Relaxed structures from a DFT study of Sb on S's site in WS2 (P63/mmc)

They can include metastable forms and reference structures, such as a clean host or a free molecule. Learned potentials proposed many of the starting structures, and made any amorphous part.

A periodic cell (S35SbW18, charge -1), relaxed in r2SCAN+rVV10 with forces of up to 0.25 eV/Å left:
54
Lattice="9.5115 0 0 4.7557 8.2372 0 0 0 12.4942" pbc="T T T"
S 1.586 0.916 1.536
S 4.758 0.913 1.534
S 7.931 0.916 1.536
S 3.175 3.66 1.535
S 6.344 3.659 1.534
S 9.515 3.657 1.535
S 4.758 6.405 1.534
S 7.929 6.405 1.534
S 11.099 6.405 1.534
W 3.17 1.824 3.093
W 6.336 1.824 3.092
W 9.509 1.824 3.1
W 4.755 4.571 3.093
W 7.923 4.57 3.091
W 11.096 4.57 3.092
W 6.339 7.314 3.091
W 9.509 7.315 3.095
W 12.679 7.313 3.091
S 9.514 3.665 4.65
S 1.594 0.909 4.652
S 4.759 0.913 4.654
S 7.923 0.909 4.652
S 3.177 3.66 4.654
S 6.343 3.66 4.654
S 4.759 6.404 4.654
S 7.929 6.404 4.653
S 11.101 6.404 4.654
Sb 9.513 1.833 7.412
S 6.332 1.823 7.85
S 4.752 4.57 7.849
S 3.176 1.822 7.852
S 7.918 4.587 7.861
S 11.096 4.581 7.856
S 6.348 7.303 7.859
S 9.51 7.317 7.873
S 12.673 7.309 7.852
W 1.617 0.898 9.411
W 4.763 0.922 9.423
W 7.911 0.905 9.41
W 3.178 3.662 9.407
W 6.338 3.662 9.408
W 9.515 3.696 9.414
W 4.758 6.4 9.409
W 7.929 6.407 9.43
W 11.107 6.408 9.426
S 9.513 1.827 10.914
S 3.174 1.834 10.972
S 6.34 1.836 10.973
S 4.752 4.568 10.967
S 7.907 4.568 10.974
S 11.108 4.571 10.974
S 6.328 7.305 10.974
S 9.515 7.321 10.979
S 12.691 7.311 10.974

A periodic cell (S35SbW18, charge +1), relaxed in r2SCAN+rVV10 with forces of up to 0.20 eV/Å left:
54
Lattice="9.5115 0 0 4.7557 8.2372 0 0 0 12.4942" pbc="T T T"
S 1.595 0.914 1.566
S 4.765 0.915 1.568
S 7.933 0.913 1.566
S 3.182 3.66 1.57
S 6.348 3.657 1.568
S 9.521 3.662 1.561
S 4.765 6.404 1.568
S 7.936 6.406 1.567
S 11.104 6.406 1.569
W 3.174 1.826 3.125
W 6.34 1.826 3.126
W 9.513 1.827 3.119
W 4.758 4.571 3.127
W 7.927 4.57 3.122
W 11.098 4.571 3.125
W 6.342 7.315 3.123
W 9.511 7.318 3.127
W 12.683 7.315 3.125
S 1.591 0.919 4.672
S 4.762 0.918 4.682
S 7.936 0.92 4.673
S 3.18 3.665 4.679
S 6.349 3.665 4.679
S 9.517 3.661 4.669
S 4.764 6.41 4.68
S 7.933 6.41 4.679
S 11.103 6.411 4.68
Sb 9.501 1.827 7.38
S 3.178 1.826 7.832
S 6.319 1.821 7.833
S 4.745 4.567 7.842
S 11.096 4.579 7.841
S 6.335 7.307 7.843
S 12.665 7.308 7.833
S 7.912 4.575 7.85
S 9.506 7.319 7.856
W 1.613 0.911 9.379
W 4.756 0.925 9.402
W 7.912 0.912 9.375
W 3.172 3.657 9.389
W 6.334 3.651 9.386
W 9.517 3.704 9.394
W 4.747 6.411 9.381
W 7.928 6.412 9.399
W 11.1 6.41 9.4
S 6.338 1.837 10.945
S 9.508 1.832 10.882
S 4.746 4.578 10.931
S 7.905 4.577 10.945
S 6.327 7.316 10.938
S 12.683 7.321 10.944
S 3.162 1.834 10.951
S 11.102 4.579 10.952
S 9.505 7.323 10.955

A periodic cell (S35SbW18, charge +1, atomic moments summing to 1.7 μB), relaxed in r2SCAN+rVV10 with forces of up to 0.12 eV/Å left:
54
Lattice="9.5115 0 0 4.7557 8.2372 0 0 0 12.4942" pbc="T T T"
S 1.59 0.915 1.541
S 4.758 0.912 1.542
S 7.93 0.914 1.54
S 3.176 3.659 1.542
S 6.347 3.659 1.539
S 9.517 3.658 1.54
S 4.76 6.404 1.539
S 7.931 6.405 1.54
S 11.1 6.405 1.54
W 3.169 1.826 3.097
W 6.335 1.825 3.093
W 9.508 1.823 3.095
W 4.755 4.57 3.095
W 7.922 4.57 3.094
W 11.097 4.57 3.095
W 6.338 7.312 3.093
W 9.509 7.314 3.098
W 12.679 7.311 3.093
S 1.59 0.911 4.646
S 7.923 0.911 4.645
S 9.514 3.665 4.644
S 4.76 0.915 4.654
S 3.177 3.664 4.653
S 6.344 3.662 4.653
S 4.76 6.405 4.652
S 7.929 6.406 4.653
S 11.101 6.406 4.653
Sb 9.502 1.822 7.349
S 6.325 1.816 7.842
S 12.666 7.309 7.844
S 3.171 1.834 7.859
S 4.754 4.572 7.862
S 7.935 4.562 7.866
S 11.102 4.568 7.858
S 6.336 7.329 7.867
S 9.504 7.312 7.868
W 1.614 0.938 9.433
W 4.761 0.918 9.418
W 7.915 0.91 9.399
W 6.351 3.644 9.404
W 3.166 3.662 9.418
W 9.546 3.665 9.433
W 4.745 6.419 9.405
W 7.927 6.406 9.421
W 11.104 6.406 9.42
S 9.502 1.82 10.938
S 3.182 1.831 10.983
S 6.336 1.827 10.968
S 4.763 4.576 10.953
S 7.925 4.564 10.967
S 11.102 4.578 10.984
S 6.332 7.323 10.97
S 9.505 7.314 10.968
S 12.681 7.317 10.967

A periodic cell (S35SbW18, atomic moments summing to 0.9 μB), relaxed in r2SCAN+rVV10 with forces of up to 0.17 eV/Å left:
54
Lattice="9.5115 0 0 4.7557 8.2372 0 0 0 12.4942" pbc="T T T"
S 1.588 0.914 1.537
S 4.76 0.913 1.536
S 7.931 0.914 1.537
S 3.177 3.659 1.537
S 6.344 3.657 1.536
S 9.516 3.658 1.535
S 4.759 6.403 1.536
S 7.93 6.404 1.536
S 11.099 6.405 1.536
W 3.17 1.824 3.093
W 6.336 1.824 3.094
W 9.508 1.824 3.096
W 4.755 4.57 3.095
W 7.922 4.569 3.092
W 11.096 4.57 3.094
W 6.338 7.313 3.092
W 9.508 7.316 3.096
W 12.679 7.312 3.093
S 1.592 0.912 4.647
S 7.925 0.912 4.649
S 9.513 3.664 4.646
S 4.758 0.915 4.653
S 3.176 3.661 4.652
S 6.343 3.661 4.652
S 4.759 6.405 4.652
S 7.929 6.406 4.652
S 11.1 6.407 4.652
Sb 9.511 1.829 7.403
S 3.178 1.823 7.854
S 6.328 1.821 7.852
S 4.751 4.567 7.859
S 7.918 4.578 7.87
S 11.098 4.578 7.861
S 6.343 7.305 7.865
S 9.51 7.316 7.876
S 12.672 7.308 7.854
W 1.617 0.905 9.41
W 4.761 0.922 9.424
W 7.916 0.908 9.403
W 3.177 3.658 9.411
W 6.339 3.653 9.409
W 9.52 3.697 9.418
W 4.754 6.405 9.408
W 7.932 6.408 9.427
W 11.106 6.407 9.425
S 9.513 1.828 10.912
S 3.172 1.833 10.975
S 6.342 1.834 10.97
S 4.752 4.571 10.959
S 7.909 4.571 10.971
S 11.108 4.574 10.976
S 6.331 7.309 10.968
S 9.513 7.321 10.978
S 12.69 7.316 10.97

A periodic cell (S75SbW38, atomic moments summing to 0.9 μB), relaxed in r2SCAN+rVV10 with forces of up to 0.18 eV/Å left:
114
Lattice="-11.0967 -8.2372 0 -12.6819 5.4914 0 -6.341 0 -12.4942" pbc="T T T"
S -15.853 -7.322 -10.932
S -23.78 -4.577 -10.929
S -20.612 -4.574 -10.932
S -17.439 -4.574 -10.932
S -14.265 -4.574 -10.931
S -25.362 -1.831 -10.93
S -22.194 -1.83 -10.927
S -19.025 -1.827 -10.929
S -15.852 -1.826 -10.929
S -12.683 -1.83 -10.926
S -9.515 -1.832 -10.928
S -23.779 0.915 -10.926
S -20.61 0.916 -10.926
S -17.439 0.916 -10.926
S -14.268 0.916 -10.928
S -11.101 0.915 -10.93
S -7.928 0.915 -10.933
S -19.025 3.659 -10.93
S -15.851 3.659 -10.929
W -17.438 -6.406 -9.371
W -14.263 -6.404 -9.373
W -25.365 -3.661 -9.367
W -22.196 -3.66 -9.367
W -19.027 -3.658 -9.373
W -15.849 -3.657 -9.373
W -12.681 -3.659 -9.365
W -23.779 -0.915 -9.365
W -20.609 -0.914 -9.365
W -17.439 -0.915 -9.365
W -14.267 -0.913 -9.365
W -11.097 -0.914 -9.366
W -7.927 -0.918 -9.372
W -22.195 1.831 -9.364
W -19.024 1.83 -9.366
W -15.853 1.83 -9.365
W -12.684 1.831 -9.366
W -9.516 1.833 -9.373
W -17.438 4.573 -9.373
S -15.847 -7.326 -7.82
S -20.611 -4.576 -7.807
S -17.44 -4.568 -7.82
S -14.269 -4.576 -7.807
S -11.099 -4.577 -7.802
S -25.366 -1.831 -7.805
S -22.196 -1.831 -7.803
S -19.026 -1.832 -7.805
S -15.854 -1.831 -7.805
S -12.683 -1.83 -7.803
S -9.513 -1.83 -7.805
S -20.61 0.915 -7.802
S -17.44 0.914 -7.803
S -14.269 0.915 -7.802
S -11.099 0.916 -7.805
S -7.934 0.912 -7.819
S -19.025 3.66 -7.807
S -15.855 3.66 -7.805
S -12.685 3.661 -7.804
Sb -17.436 -6.402 -5.046
S -14.254 -6.406 -4.623
S -11.097 -6.404 -4.626
S -22.2 -3.656 -4.624
S -12.675 -3.656 -4.625
S -9.508 -3.661 -4.626
S -19.033 -3.646 -4.624
S -15.846 -3.648 -4.622
S -20.609 -0.915 -4.624
S -17.436 -0.919 -4.619
S -14.263 -0.914 -4.622
S -11.093 -0.912 -4.619
S -7.93 -0.928 -4.621
S -4.748 -0.933 -4.625
S -19.021 1.822 -4.624
S -15.852 1.826 -4.623
S -12.684 1.834 -4.622
S -9.526 1.835 -4.62
S -14.272 4.578 -4.62
W -12.676 -7.32 -3.058
W -20.62 -4.567 -3.064
W -14.257 -4.57 -3.068
W -11.093 -4.575 -3.065
W -7.928 -4.58 -3.063
W -17.442 -4.548 -3.068
W -22.198 -1.827 -3.064
W -19.03 -1.825 -3.056
W -15.845 -1.825 -3.056
W -12.678 -1.828 -3.063
W -9.515 -1.839 -3.058
W -6.341 -1.845 -3.065
W -17.438 0.908 -3.062
W -14.268 0.915 -3.062
W -11.107 0.917 -3.057
W -7.963 0.893 -3.06
W -4.732 0.894 -3.069
W -15.852 3.65 -3.057
W -12.689 3.664 -3.063
S -6.343 1.827 -1.563
S -14.26 -6.398 -1.507
S -11.095 -6.403 -1.503
S -22.201 -3.657 -1.504
S -19.037 -3.658 -1.502
S -15.841 -3.658 -1.506
S -12.677 -3.659 -1.506
S -9.511 -3.666 -1.502
S -6.341 -3.669 -1.504
S -20.614 -0.914 -1.502
S -17.437 -0.916 -1.501
S -14.26 -0.912 -1.502
S -11.096 -0.914 -1.502
S -7.923 -0.933 -1.5
S -4.76 -0.931 -1.502
S -15.853 1.823 -1.501
S -12.688 1.836 -1.502
S -9.525 1.842 -1.501
S -14.27 4.577 -1.502

A periodic cell (S75SbW38, charge -1), relaxed in r2SCAN+rVV10:
114
Lattice="-11.0967 -8.2372 0 -12.6819 5.4914 0 -6.341 0 -12.4942" pbc="T T T"
S -15.853 -7.324 -10.932
S -23.78 -4.577 -10.924
S -20.613 -4.575 -10.929
S -17.439 -4.576 -10.931
S -14.264 -4.574 -10.929
S -25.361 -1.832 -10.926
S -22.195 -1.83 -10.922
S -19.025 -1.827 -10.926
S -15.852 -1.827 -10.926
S -12.683 -1.831 -10.922
S -9.515 -1.834 -10.926
S -23.779 0.915 -10.922
S -20.61 0.914 -10.921
S -17.438 0.913 -10.922
S -14.268 0.914 -10.923
S -11.102 0.914 -10.927
S -7.928 0.914 -10.932
S -19.024 3.656 -10.929
S -15.851 3.656 -10.926
W -17.439 -6.408 -9.37
W -14.265 -6.406 -9.371
W -25.366 -3.662 -9.363
W -22.196 -3.661 -9.363
W -19.027 -3.66 -9.371
W -15.851 -3.659 -9.371
W -12.682 -3.661 -9.362
W -23.779 -0.916 -9.36
W -20.61 -0.916 -9.36
W -17.439 -0.917 -9.362
W -14.268 -0.915 -9.361
W -11.098 -0.915 -9.363
W -7.928 -0.92 -9.371
W -22.195 1.829 -9.36
W -19.024 1.828 -9.362
W -15.853 1.828 -9.361
W -12.684 1.83 -9.362
W -9.516 1.83 -9.372
W -17.438 4.572 -9.371
S -15.846 -7.327 -7.817
S -20.609 -4.578 -7.805
S -17.439 -4.568 -7.817
S -14.269 -4.577 -7.804
S -11.098 -4.576 -7.798
S -25.367 -1.83 -7.802
S -22.195 -1.832 -7.799
S -19.024 -1.834 -7.802
S -15.853 -1.834 -7.802
S -12.681 -1.831 -7.799
S -9.511 -1.829 -7.802
S -20.608 0.914 -7.798
S -17.439 0.913 -7.799
S -14.268 0.915 -7.798
S -11.096 0.916 -7.803
S -7.935 0.91 -7.817
S -19.024 3.661 -7.804
S -15.855 3.661 -7.802
S -12.684 3.661 -7.8
Sb -17.439 -6.407 -5.055
S -14.256 -6.408 -4.63
S -11.098 -6.406 -4.634
S -22.2 -3.659 -4.633
S -12.678 -3.658 -4.633
S -9.512 -3.661 -4.634
S -19.03 -3.649 -4.629
S -15.848 -3.649 -4.629
S -20.61 -0.915 -4.634
S -17.438 -0.917 -4.627
S -14.266 -0.914 -4.631
S -11.096 -0.913 -4.628
S -7.934 -0.925 -4.629
S -4.749 -0.927 -4.629
S -19.024 1.825 -4.633
S -15.854 1.828 -4.631
S -12.685 1.832 -4.631
S -9.526 1.83 -4.629
S -14.27 4.576 -4.628
W -12.675 -7.321 -3.066
W -20.618 -4.571 -3.072
W -14.26 -4.571 -3.072
W -11.095 -4.576 -3.073
W -7.928 -4.578 -3.072
W -17.439 -4.541 -3.065
W -22.196 -1.828 -3.072
W -19.029 -1.823 -3.065
W -15.848 -1.824 -3.064
W -12.68 -1.829 -3.07
W -9.515 -1.837 -3.065
W -6.342 -1.84 -3.072
W -17.439 0.913 -3.07
W -14.268 0.915 -3.071
W -11.106 0.918 -3.064
W -7.955 0.9 -3.067
W -4.727 0.898 -3.066
W -15.85 3.652 -3.064
W -12.685 3.662 -3.07
S -6.341 1.831 -1.56
S -14.254 -6.396 -1.506
S -11.093 -6.404 -1.51
S -22.199 -3.657 -1.511
S -19.041 -3.654 -1.505
S -15.836 -3.654 -1.505
S -12.678 -3.659 -1.511
S -9.513 -3.666 -1.509
S -6.343 -3.666 -1.51
S -20.615 -0.912 -1.508
S -17.439 -0.914 -1.507
S -14.262 -0.912 -1.507
S -11.099 -0.916 -1.507
S -7.924 -0.931 -1.506
S -4.76 -0.933 -1.506
S -15.853 1.823 -1.507
S -12.689 1.834 -1.507
S -9.526 1.841 -1.506
S -14.267 4.576 -1.507

A periodic cell (S35SbW18, charge +1), relaxed in HSE06 with forces of up to 0.16 eV/Å left:
54
Lattice="9.5115 0 0 4.7557 8.2372 0 0 0 12.4942" pbc="T T T"
S 1.594 0.913 1.576
S 4.764 0.914 1.578
S 7.932 0.912 1.576
S 3.181 3.659 1.58
S 6.346 3.656 1.578
S 9.52 3.661 1.571
S 4.764 6.403 1.578
S 7.935 6.405 1.577
S 11.103 6.405 1.579
W 3.174 1.826 3.125
W 6.34 1.826 3.126
W 9.513 1.827 3.119
W 4.758 4.571 3.127
W 7.927 4.57 3.122
W 11.098 4.571 3.125
W 6.342 7.315 3.123
W 9.512 7.318 3.127
W 12.683 7.315 3.125
S 1.589 0.918 4.662
S 4.761 0.917 4.672
S 7.935 0.919 4.663
S 3.179 3.664 4.669
S 6.348 3.664 4.669
S 9.516 3.66 4.659
S 4.763 6.409 4.67
S 7.932 6.409 4.669
S 11.102 6.41 4.67
Sb 9.502 1.827 7.39
S 3.18 1.827 7.842
S 6.32 1.822 7.843
S 12.666 7.309 7.843
S 4.746 4.568 7.852
S 7.913 4.576 7.86
S 11.097 4.58 7.852
S 6.337 7.308 7.853
S 9.507 7.32 7.866
W 1.613 0.911 9.379
W 4.756 0.925 9.402
W 7.912 0.912 9.375
W 3.172 3.657 9.389
W 6.334 3.651 9.386
W 9.516 3.704 9.394
W 4.747 6.411 9.381
W 7.928 6.412 9.399
W 11.1 6.41 9.4
S 3.163 1.835 10.941
S 6.34 1.839 10.935
S 9.509 1.833 10.872
S 4.747 4.579 10.921
S 7.906 4.578 10.935
S 11.103 4.58 10.942
S 6.329 7.317 10.928
S 9.507 7.324 10.944
S 12.685 7.322 10.933

A periodic cell (S35SbW18, net moment 1 μB), relaxed in HSE06 with forces of up to 0.16 eV/Å left:
54
Lattice="9.5115 0 0 4.7557 8.2372 0 0 0 12.4942" pbc="T T T"
S 1.587 0.913 1.547
S 4.758 0.912 1.546
S 7.93 0.913 1.547
S 3.175 3.658 1.547
S 6.343 3.656 1.546
S 9.515 3.657 1.545
S 4.758 6.402 1.546
S 7.929 6.403 1.546
S 11.098 6.403 1.546
W 3.17 1.824 3.093
W 6.336 1.824 3.094
W 9.509 1.824 3.096
W 4.755 4.57 3.095
W 7.922 4.569 3.092
W 11.096 4.57 3.094
W 6.338 7.313 3.092
W 9.508 7.316 3.096
W 12.679 7.312 3.093
S 1.591 0.911 4.637
S 4.757 0.914 4.643
S 7.924 0.911 4.639
S 3.175 3.661 4.642
S 6.342 3.66 4.642
S 9.512 3.663 4.636
S 4.758 6.404 4.642
S 7.927 6.405 4.641
S 11.098 6.406 4.642
Sb 9.512 1.83 7.413
S 3.179 1.824 7.864
S 6.329 1.822 7.862
S 4.752 4.568 7.869
S 7.919 4.579 7.88
S 11.099 4.579 7.871
S 6.344 7.306 7.876
S 9.511 7.317 7.886
S 12.673 7.309 7.865
W 1.617 0.905 9.41
W 4.761 0.922 9.424
W 7.916 0.908 9.403
W 3.177 3.658 9.411
W 6.338 3.653 9.409
W 9.52 3.697 9.418
W 4.753 6.405 9.408
W 7.932 6.408 9.427
W 11.106 6.407 9.425
S 9.514 1.829 10.902
S 4.753 4.572 10.948
S 3.173 1.834 10.964
S 6.343 1.835 10.96
S 7.91 4.572 10.961
S 11.11 4.575 10.966
S 6.332 7.31 10.958
S 9.515 7.322 10.968
S 12.691 7.317 10.96

A periodic cell (S35SbW18, charge -1), relaxed in HSE06 with forces of up to 0.15 eV/Å left:
54
Lattice="9.5115 0 0 4.7557 8.2372 0 0 0 12.4942" pbc="T T T"
S 1.585 0.915 1.546
S 4.757 0.912 1.545
S 7.929 0.914 1.547
S 3.174 3.659 1.546
S 6.342 3.659 1.545
S 9.514 3.657 1.546
S 4.757 6.403 1.545
S 7.928 6.404 1.544
S 11.098 6.404 1.544
W 3.17 1.825 3.093
W 6.336 1.825 3.092
W 9.509 1.824 3.099
W 4.755 4.571 3.095
W 7.923 4.571 3.091
W 11.096 4.571 3.092
W 6.339 7.314 3.091
W 9.509 7.315 3.095
W 12.68 7.313 3.091
S 1.593 0.908 4.639
S 4.758 0.912 4.644
S 7.921 0.907 4.64
S 3.175 3.659 4.644
S 6.342 3.659 4.644
S 9.513 3.666 4.638
S 4.758 6.403 4.644
S 7.928 6.404 4.643
S 11.099 6.403 4.643
Sb 9.515 1.832 7.446
S 3.18 1.823 7.862
S 6.331 1.824 7.86
S 4.754 4.571 7.859
S 7.919 4.589 7.87
S 11.098 4.585 7.865
S 6.351 7.303 7.869
S 9.511 7.318 7.881
S 12.673 7.309 7.862
W 1.617 0.899 9.409
W 4.762 0.92 9.423
W 7.91 0.904 9.409
W 3.178 3.662 9.407
W 6.338 3.661 9.408
W 9.515 3.696 9.412
W 4.757 6.401 9.408
W 7.93 6.408 9.429
W 11.106 6.408 9.424
S 9.514 1.828 10.906
S 3.175 1.835 10.961
S 6.34 1.837 10.963
S 4.753 4.569 10.954
S 7.909 4.569 10.963
S 11.109 4.572 10.962
S 6.329 7.306 10.963
S 9.516 7.322 10.968
S 12.692 7.311 10.964

A periodic cell (S35SbW18, charge +1, net moment 2 μB), relaxed in HSE06 with forces of up to 0.12 eV/Å left:
54
Lattice="9.5115 0 0 4.7557 8.2372 0 0 0 12.4942" pbc="T T T"
S 6.346 3.658 1.549
S 9.515 3.657 1.55
S 4.759 6.403 1.549
S 1.589 0.914 1.551
S 4.757 0.911 1.552
S 7.929 0.913 1.55
S 3.174 3.658 1.552
S 7.93 6.404 1.55
S 11.099 6.404 1.55
W 3.169 1.826 3.097
W 6.335 1.825 3.093
W 9.508 1.823 3.095
W 4.755 4.57 3.095
W 7.922 4.57 3.094
W 11.097 4.57 3.095
W 6.338 7.312 3.093
W 9.509 7.314 3.098
W 12.679 7.311 3.093
S 1.588 0.91 4.636
S 4.759 0.914 4.644
S 7.922 0.91 4.635
S 3.176 3.663 4.643
S 6.343 3.661 4.643
S 9.512 3.664 4.634
S 4.758 6.404 4.642
S 7.928 6.405 4.643
S 11.1 6.405 4.643
Sb 9.503 1.823 7.359
S 3.172 1.835 7.869
S 6.327 1.817 7.852
S 4.756 4.572 7.872
S 7.936 4.563 7.876
S 11.104 4.569 7.868
S 6.338 7.33 7.878
S 9.505 7.312 7.878
S 12.668 7.31 7.854
W 1.614 0.938 9.433
W 4.761 0.918 9.418
W 7.915 0.91 9.399
W 6.351 3.644 9.404
W 3.166 3.662 9.418
W 9.546 3.665 9.433
W 4.745 6.419 9.405
W 7.927 6.406 9.421
W 11.104 6.406 9.42
S 9.503 1.821 10.927
S 4.765 4.577 10.942
S 3.183 1.832 10.973
S 6.338 1.828 10.958
S 7.926 4.566 10.957
S 11.103 4.579 10.974
S 6.333 7.324 10.96
S 9.507 7.315 10.958
S 12.682 7.318 10.957

A periodic cell (S35SbW18, charge +1), relaxed in DD-RSH-CAM:
54
Lattice="9.5115 0 0 4.7557 8.2372 0 0 0 12.4942" pbc="T T T"
S 1.595 0.913 1.57
S 4.764 0.914 1.573
S 7.932 0.912 1.57
S 3.181 3.66 1.574
S 6.347 3.657 1.572
S 9.52 3.662 1.566
S 4.764 6.403 1.573
S 7.935 6.405 1.572
S 11.103 6.405 1.574
W 3.174 1.826 3.121
W 6.34 1.826 3.123
W 9.513 1.827 3.115
W 4.758 4.571 3.124
W 7.926 4.571 3.119
W 11.099 4.571 3.122
W 6.342 7.315 3.119
W 9.512 7.318 3.125
W 12.683 7.314 3.122
S 1.591 0.917 4.66
S 4.761 0.918 4.672
S 7.934 0.919 4.662
S 3.179 3.663 4.67
S 6.348 3.664 4.67
S 9.516 3.662 4.657
S 4.763 6.409 4.67
S 7.932 6.409 4.67
S 11.103 6.41 4.67
Sb 9.505 1.831 7.393
S 3.178 1.825 7.845
S 6.318 1.822 7.843
S 12.666 7.307 7.843
S 4.745 4.568 7.851
S 7.912 4.578 7.861
S 11.096 4.581 7.853
S 6.337 7.306 7.854
S 9.507 7.321 7.866
W 1.614 0.906 9.385
W 4.755 0.926 9.405
W 7.911 0.911 9.378
W 3.173 3.658 9.392
W 6.332 3.652 9.388
W 9.515 3.706 9.397
W 4.747 6.411 9.384
W 7.929 6.412 9.402
W 11.1 6.409 9.403
S 3.164 1.836 10.946
S 6.338 1.839 10.939
S 9.509 1.832 10.877
S 4.747 4.578 10.925
S 7.904 4.578 10.94
S 11.104 4.579 10.947
S 6.328 7.313 10.934
S 9.507 7.325 10.948
S 12.685 7.32 10.938

A periodic cell (S35SbW18, net moment 1 μB), relaxed in DD-RSH-CAM:
54
Lattice="9.5115 0 0 4.7557 8.2372 0 0 0 12.4942" pbc="T T T"
S 1.587 0.913 1.547
S 4.759 0.912 1.547
S 7.929 0.913 1.548
S 3.176 3.659 1.548
S 6.342 3.657 1.547
S 9.515 3.658 1.546
S 4.758 6.402 1.547
S 7.93 6.404 1.546
S 11.098 6.404 1.547
W 3.171 1.825 3.096
W 6.336 1.825 3.097
W 9.509 1.824 3.098
W 4.755 4.57 3.099
W 7.922 4.57 3.094
W 11.097 4.57 3.096
W 6.339 7.312 3.095
W 9.508 7.316 3.099
W 12.68 7.312 3.096
S 1.593 0.91 4.64
S 4.757 0.914 4.65
S 7.923 0.911 4.642
S 3.175 3.66 4.649
S 6.343 3.661 4.649
S 9.513 3.665 4.638
S 4.759 6.405 4.649
S 7.928 6.405 4.648
S 11.099 6.406 4.649
Sb 9.51 1.828 7.412
S 3.179 1.823 7.86
S 6.327 1.821 7.857
S 4.751 4.568 7.864
S 7.919 4.579 7.874
S 11.099 4.579 7.866
S 6.344 7.306 7.87
S 9.511 7.318 7.88
S 12.671 7.308 7.859
W 1.62 0.903 9.409
W 4.761 0.922 9.421
W 7.914 0.907 9.401
W 3.177 3.658 9.409
W 6.338 3.652 9.406
W 9.519 3.7 9.416
W 4.752 6.406 9.404
W 7.932 6.409 9.422
W 11.105 6.407 9.421
S 9.514 1.828 10.901
S 4.753 4.572 10.945
S 3.174 1.834 10.964
S 6.342 1.835 10.959
S 7.909 4.572 10.96
S 11.11 4.575 10.965
S 6.332 7.308 10.957
S 9.514 7.321 10.966
S 12.69 7.315 10.959

A periodic cell (S35SbW18, charge -1), relaxed in DD-RSH-CAM:
54
Lattice="9.5115 0 0 4.7557 8.2372 0 0 0 12.4942" pbc="T T T"
S 1.585 0.916 1.547
S 4.758 0.912 1.546
S 7.93 0.915 1.548
S 3.174 3.659 1.547
S 6.343 3.658 1.546
S 9.514 3.657 1.547
S 4.758 6.404 1.546
S 7.928 6.405 1.546
S 11.098 6.405 1.545
W 3.17 1.825 3.093
W 6.337 1.825 3.092
W 9.509 1.824 3.1
W 4.756 4.571 3.093
W 7.924 4.57 3.091
W 11.097 4.571 3.092
W 6.339 7.314 3.091
W 9.509 7.315 3.095
W 12.68 7.313 3.091
S 1.593 0.909 4.64
S 4.758 0.912 4.643
S 7.922 0.908 4.641
S 3.176 3.66 4.642
S 6.343 3.659 4.642
S 9.514 3.665 4.638
S 4.758 6.403 4.643
S 7.928 6.404 4.642
S 11.1 6.404 4.642
Sb 9.514 1.833 7.423
S 3.176 1.823 7.863
S 6.332 1.824 7.861
S 4.753 4.571 7.86
S 7.919 4.587 7.873
S 11.096 4.582 7.867
S 6.349 7.303 7.871
S 9.511 7.318 7.885
S 12.674 7.31 7.864
W 1.617 0.898 9.411
W 4.763 0.922 9.423
W 7.911 0.904 9.41
W 3.178 3.662 9.407
W 6.337 3.662 9.408
W 9.514 3.696 9.414
W 4.757 6.399 9.409
W 7.929 6.407 9.43
W 11.106 6.407 9.426
S 9.514 1.828 10.903
S 3.175 1.835 10.961
S 6.341 1.837 10.961
S 4.752 4.569 10.955
S 7.908 4.569 10.963
S 11.109 4.572 10.962
S 6.329 7.306 10.962
S 9.516 7.322 10.967
S 12.692 7.312 10.963

A periodic cell (S35SbW18, charge +1, net moment 2 μB), relaxed in DD-RSH-CAM:
54
Lattice="9.5115 0 0 4.7557 8.2372 0 0 0 12.4942" pbc="T T T"
S 1.589 0.914 1.548
S 7.929 0.913 1.547
S 3.176 3.659 1.55
S 6.345 3.659 1.547
S 9.516 3.658 1.546
S 4.76 6.403 1.547
S 7.931 6.405 1.548
S 11.099 6.405 1.548
S 4.758 0.911 1.55
W 3.17 1.826 3.096
W 6.335 1.825 3.093
W 9.508 1.824 3.093
W 4.755 4.57 3.096
W 7.922 4.571 3.093
W 11.097 4.571 3.094
W 6.338 7.312 3.092
W 9.509 7.315 3.098
W 12.68 7.311 3.092
S 1.59 0.91 4.634
S 4.759 0.915 4.646
S 7.922 0.909 4.633
S 3.176 3.663 4.645
S 6.343 3.661 4.645
S 9.513 3.666 4.632
S 4.759 6.405 4.645
S 7.929 6.405 4.646
S 11.101 6.406 4.645
Sb 9.495 1.818 7.356
S 3.173 1.834 7.868
S 6.322 1.817 7.85
S 4.756 4.571 7.869
S 7.936 4.562 7.874
S 11.103 4.568 7.868
S 6.337 7.33 7.874
S 9.505 7.312 7.873
S 12.665 7.307 7.852
W 1.617 0.938 9.436
W 4.76 0.917 9.419
W 7.912 0.909 9.4
W 6.351 3.643 9.405
W 3.169 3.662 9.419
W 9.546 3.668 9.438
W 4.745 6.418 9.406
W 7.926 6.407 9.42
W 11.103 6.406 9.419
S 9.503 1.82 10.932
S 4.765 4.578 10.946
S 3.184 1.833 10.977
S 6.336 1.829 10.961
S 7.925 4.568 10.962
S 11.105 4.58 10.977
S 6.333 7.322 10.963
S 9.506 7.314 10.96
S 12.682 7.316 10.959
